Calculated properties

RbNi2F6 (P-31m); r²SCAN+rVV10; V/N: 15.3 Å³/atom
RbAu2Br7 (P1); r²SCAN+rVV10; enthalpy of formation: -0.55 eV per atom
MnCo2CuC (P4/mmm); r2SCAN meta-GGA; enthalpy of formation: 0.14 eV per atom
Ca3InTeI5 (R3m); HSE06 hybrid DFT; calculated energy gap: 2.53 eV
Li2CrO3 (Fddd); r²SCAN+U; largest site-resolved magnetic moment: 1.67 Bohr magnetons; magnetisation μ0M: 0.00 T; energy change from FM to the most stable non-FM ordering: -9 meV per magnetic atom
Cs2NiReO6 (P-1); r²SCAN+U; V/N: 21.0 Å³/atom
Rb3AsF6 (C2/m); r2SCAN meta-GGA; enthalpy of formation: -2.62 eV per atom
CsAgH2 (I4/mcm); r2SCAN meta-GGA; theoretical density: 4.34 g/cm³; energy above the convex hull of competing phases: 18 meV atom⁻¹; crystal binding energy relative to isolated atoms: 2.18 eV per atom
Be11C4N2 (R-3m); r²SCAN+rVV10; shear modulus G: 81 GPa; E-modulus: 213 GPa
NaSnSb (P3m1); r2SCAN meta-GGA; theoretical density: 4.54 g/cm³; energy above the convex hull of competing phases: 15 meV atom⁻¹; crystal binding energy relative to isolated atoms: 2.58 eV per atom
BaB6 (Pm-3m); r2SCAN meta-GGA; theoretical density: 4.32 g/cm³; energy above the convex hull of competing phases: -503 meV atom⁻¹; crystal binding energy relative to isolated atoms: 6.10 eV per atom; electronic density of states at the Fermi level N(EF): 0.01 per eV per atom; vs observed: density 4.35 g/cm³ (theoretical density)
MnTi2O4 (I41/a); HSE06 hybrid DFT; Eg^HSE06: 1.55 eV
Ni6Sn2Ge (P-62m), no spin; r2SCAN meta-GGA; calculated energy gap: 0.00 eV
ZrSnS3 (Pnma); r²SCAN+rVV10; energy required to release solid S: 1.12 eV per atom; first-stage gravimetric sulfur release capacity: 10.5 %
CsHg2AlS4 (I-42d); DFT (PBE); magnetization M: 0.00 μ_B/atom
BaMgSi (P4/nmm); DFT (PBE); theoretical density: 3.70 g/cm³; crystal binding energy relative to isolated atoms: 3.05 eV per atom; electronic density of states at the Fermi level N(EF): 0.10 per eV per atom; vs observed: density 3.76 g/cm³ (anti-PbFCl type, from cell volume, X-ray)
NaLi3Mn4F20 (I41/a); r²SCAN+rVV10; theoretical density: 3.26 g/cm³; energy above the convex hull of competing phases: 32 meV atom⁻¹; crystal binding energy relative to isolated atoms: 4.15 eV per atom
LiMgBeH5 (P-1); r2SCAN meta-GGA; theoretical density: 1.01 g/cm³; energy above the convex hull of competing phases: 9 meV atom⁻¹; crystal binding energy relative to isolated atoms: 2.61 eV per atom
O3-potassium chromium disulfide; r2SCAN meta-GGA; theoretical density: 3.16 g/cm³; crystal binding energy relative to isolated atoms: 3.82 eV per atom
Lu2MnO2I4 (P-4m2); r²SCAN+rVV10; largest site-resolved magnetic moment: 4.32 Bohr magnetons; magnetisation μ0M: 0.00 T; energy change from FM to the most stable non-FM ordering: -97 meV per magnetic atom
D019 Sc3In; r2SCAN meta-GGA; largest site-resolved magnetic moment: 0.46 Bohr magnetons; magnetisation μ0M: 0.24 T; abs(P(EF)): 80 %; energy change from FM to the most stable non-FM ordering: 18 meV per magnetic atom; vs observed: ordered moment 0.045 μB (for Sc, zero-field magnetization extrapolated to T = 0), saturation moment per atom 0.0338 μB
ReCoAl2 (Fm-3m); r2SCAN meta-GGA; shear modulus G: 76.3 GPa; E-modulus: 204 GPa
Tl2Bi2SnS6 (P-31m); r²SCAN+rVV10; enthalpy of formation: -0.45 eV per atom
ZrCuGe (Pnma); r2SCAN meta-GGA; theoretical density: 7.81 g/cm³; energy above the convex hull of competing phases: 5 meV atom⁻¹; crystal binding energy relative to isolated atoms: 5.13 eV per atom; electronic density of states at the Fermi level N(EF): 0.40 per eV per atom